DFT results

Crystal & Symmetry & System & experiment & Functional & Result \\
\hline
CeHf$_{3}$N$_{4}$ & I4/mmm, tetragonal & - & - & r2SCAN & density 12.02 g/cc; energy relative to competing phases 159 meV/atom; cohesive energy 7.01 eV atom⁻¹; DOS at E$_{F}$ 0.52 per eV per atom \\
MnCu$_{3}$ & P6$_{3}$/mmc, hexagonal & - & - & r2SCAN & total magnetic moment per atom 0.0 μB/atom \\
VNCl & Pmmn, orthorhombic & - & - & r2SCAN+rVV10 & maximum local magnetic moment 0.87 μ_B; J$_{s}$ 0.24 T; unsigned degree of spin polarisation at E$_{F}$ 75 %; energy advantage of parallel spin alignment over the best alternative arrangement 1 meV per magnetic atom \\
silver(I) arsenate (Ag$_{3}$AsO$_{4}$) & R3c, rhombohedral & - & - & HSE06 & total magnetic moment per atom 0.0 μB/atom \\
KLuTe$_{2}$ & P6$_{3}$/mmc, hexagonal & - & - & HSE06 & calculated energy band gap 2.0 eV \\
OsInGa$_{2}$ & Pmn2$_{1}$, orthorhombic & - & - & r2SCAN with spin-orbit coupling & r2SCAN overall share of conduction-band-edge spins along a single axis 61 %; r2SCAN VBM valley splitting 0.000 meV \\
CaGaSiH & P3m1 & - & - & HSE06 & calculated minimum direct band gap 1.83 eV \\
thallous oxide (Tl$_{2}$O) & R$\bar{3}$m, rhombohedral & - & - & HSE06 & calculated energy band gap 1.1 eV \\
elpasolite cesium silver indium chloride & - & - & - & HSE06 & calculated energy band gap 2.4 eV \\
ScAlF$_{6}$ & Fm$\bar{3}$m, cubic & - & - & DD-r2SCANH & DD-r2SCANH minimum direct gap minus fundamental gap 0.00 eV \\
rocksalt americium monotelluride & - & - & - & r2SCAN+rVV10 & ΔE$_{f}$ -1.7 eV atom⁻¹ \\
CePtSi & P$\bar{6}$m2, hexagonal & - & - & r2SCAN & density 9.50 g/cc; energy relative to competing phases 33 meV/atom; cohesive energy 5.94 eV atom⁻¹; DOS at E$_{F}$ 1.68 per eV per atom \\
LaMg$_{3}$As$_{3}$ & R$\bar{3}$, rhombohedral & - & - & r2SCAN & total magnetic moment per atom 0.0 μB/atom \\
PdSn$_{4}$ & Ccce, orthorhombic & compare: mixture & volume 23.55 Å³/atom (diffraction), formation enthalpy -135 kJ/mol & RPBE & volume calculated with the RPBE functional 25.66 Å³ per atom; formation energy computed using the RPBE functional -0.194 eV atom⁻¹ \\
RbGdHgS$_{3}$ & Cmcm, orthorhombic & - & - & r2SCAN & B$_{0}$ 28 GPa \\
Li2AgBiO4 & C2/c & - & - & r2SCAN & average volume per atom 13 Å³ per atom \\